Calculated properties

With HISS, we obtain for the (010) surface of CaMg3Zn (P21/m) (4.3 Å film) a calculated E_g of 0.0 eV.

With PBEsol+SOC, we obtain for Co1 Sb2 Sm1 (P4/nmm) a calculated E_g of 0.0 eV.

Calculations on the (110) surface of Li2O (Fm-3m) (4.9 Å film) with GW (G0W0 from PBE) (remark: doubtful) yield a calculated E_g of 5.7 eV. As measured, bulk Li2O (Fm-3m) has a band gap of 8.0 eV (single crystal).

With SG4, we obtain for the (100) surface of Ag5 Au4 In1 (C2/m) (film thickness 7.2 Å) a calculated E_g of 0.0 eV.

With HISS, we obtain for the (100) surface of As3 In5 P2 (I4̄m2) (film thickness 8.5 Å) a calculated E_g of 1.9 eV. Experiment gives As3 In5 P2 (alloy, F-43m) a band gap of 0.79 eV (film, 77 K, photoluminescence).

With HISS, we obtain for the (11-20) surface of MgHg2Zn2Te5 (R3m) (6.7 Å film) a calculated E_g of 2.3 eV.

With HISS, we obtain for the (110) surface of Gd1 Pt1 Si1 (I4₁md) (film thickness 4.3 Å) a calculated E_g of 0.0 eV.

Calculations on the (001) surface of MnRhP (Pnma) (14.0 Å film) with HSE06 yield a calculated E_g of 0.0 eV.

With r²SCAN, we obtain for Ta2Nb2CN3 (P-3m1) a calculated E_g of 0.0 eV.

Calculations on Co1 Ru1 Sc6 (I4/mmm) with HSE06 yield a calculated E_g of 0.0 eV.

Calculations on Ba3 N3 Ru1 (P6₃/m) with PBEsol yield a calculated E_g of 0.0 eV.

With PBEsol, we obtain for Cd3 Se3 Te1 Zn1 (Cm) a calculated E_g of 0.4 eV.